crystal	symmetry	functional	remark	highest optical phonon frequency at Γ [cm-1]	lab value
boron nitride	F4̄3m	r²SCAN	without LO-TO splitting	1044	highest zone-centre phonon 1055 cm⁻¹ (zinc blende, UV Raman)
KNaAl₂O(AsO₄)₂	Pnma	r²SCAN	without LO-TO splitting	966	-
Ca₃HfZr₂N₆	C2/m	r²SCAN	without LO-TO splitting	621	-
dipotassium trithionate	Pnma	r²SCAN	without LO-TO splitting	1257	-
K₂Au₂P₂Se₆	C2/m	r2SCAN+rVV10	without LO-TO splitting	500	-
YBi2O4I	P4/mmm	r²SCAN	without LO-TO splitting	534	-
AlRuO₄	P2₁/c	PBEsol+U	without LO-TO splitting	786	-
rutile nickelous fluoride	P4₂/mnm	r2SCAN+U	without LO-TO splitting	537	-
Sr2MnHfO6	C2/m	r2SCAN+U	without LO-TO splitting	823	-
half-Heusler TiCoAs	-	r²SCAN	without LO-TO splitting	289	-
LiCrAs₂O₇	C2	r2SCAN+U	has imaginary modes; without LO-TO splitting	940	-
AgCuIn₂S₄	I4̄	r²SCAN	without LO-TO splitting	319	-
BaCuAs	P63/mmc	r2SCAN+rVV10	without LO-TO splitting	180	-
Ba2CuAlF9	P21	r²SCAN	has imaginary modes; without LO-TO splitting	669	-
WFeB	Pnma	r²SCAN	without LO-TO splitting	569	-
plutonium(III) oxysulfide	P3̄m1	r2SCAN+U	without LO-TO splitting	414	-